Rh2O3(II)-type Ga2O3 was studied in MACE-MPA-0 (machine-learned potential), where its atomic volume equals 9.7 Å3/atom. Experiment gives Ga2O3 (C2/m) a volume of 10.44 Å³/atom (273 K, diffraction).

ordered W0.75Mo0.25SSe [#25] (under 2 GPa) was studied in rev-vdW-DF2, where its atomic volume equals 18.5 Å3/atom.

Within DFT (PBEsol), HfZnO3 [#161] (-1% (11-20) biaxial strain) is found to have an electron effective mass of 0.38 mₑ.

Within PET-OMat-S (machine-learned potential), ordered In0.75Ga0.25As [#38] is found to have a Voigt–Reuss–Hill shear modulus of 26.59 GPa, a Hill-averaged Young's modulus of 67.81 GPa, a VRH Poisson's ratio of 0.275, a Vickers hardness (empirical model) of 4.015 GPa, a speed of sound (longitudinal, polycrystalline) of 4.038 km/s and a v_t (polycrystal) of 2.249 km/s.

SnF2 [#92] ([100] axis strained uniaxially by +1.6%) was studied in hybrid DFT (HSE06) (remark: doubtful: it includes the strain energy of another functional's geometry), where its ΔE vs. the undeformed cell equals 0.515 meV/atom.

AsGaSc2N4 [#6] was studied in DFT (PBEsol), where its atomic volume equals 13.1 Å3/atom.

Te6O11Br2 [#63] (+4.5% [001]/[010] shear strain) was studied in HSE06@PBE, where its calculated band gap equals 3.63 eV.

Ga2AlSb3 [Imm2] (at 3 GPa) was studied in DFT (PBE), where its unit-cell parameter a equals 4.331 Å, its unit-cell edge length b equals 12.95 Å, its lattice parameter c equals 6.084 Å, its mass per unit volume equals 5.176 g/cc, its nearest-neighbor distance averaged over all atoms equals 2.640 Å and its shortest Ga nearest-neighbour distance equals 2.638 Å.

Within PBE+U, CrBaOF4 [#43] is found to have a magnetic moment per atom of 0.29 Bohr magnetons per atom.

ZnLa2P2Te [P-6m2] (+1.5% biaxial strain in the (0001) plane) was studied in PET-MAD-S 1.6 (machine-learned potential), where its wavenumber of the lowest-lying optical phonon at the Brillouin zone centre (negative if imaginary) equals 31.13 cm⁻¹.

TaScO4 [#60] was studied in DFT (PBE), where its mass per unit volume equals 6.797 g/cc, its nearest-neighbor distance averaged over all atoms equals 1.985 Å, its unit-cell parameter a equals 4.565 Å, its unit-cell edge length b equals 12.26 Å, its lattice parameter c equals 5.062 Å and its mean Sc-site bond distance (CN = 6) equals 2.112 Å.

ScGaN2 [P4/mmm] (+1.5% biaxial strain in the (001) plane) was studied in DFT (PBE), where its atomic volume equals 11.0 Å3/atom.